Computed values

ZnSiP$_2$ (P$\bar{4}$m2) / r2SCAN / V/N 19 Å³ per atom
TaS$_2$ (P$\bar{6}$c2) / optB88-vdW / V/N 20 Å³ per atom [experimental value: TaS2 (Fmm2): volume 35.06 Å³/atom (diffraction)]
Zr3NiSi3 (Cmcm) / r2SCAN / V/N 16 Å³ per atom
alpha-PbO2-type SnO$_2$ (Pbcn) / r²SCAN+rVV10 / V/N 12 Å³ per atom [experimental value: SnO2 (P42/mnm): volume 11.91 Å³/atom (diffraction)]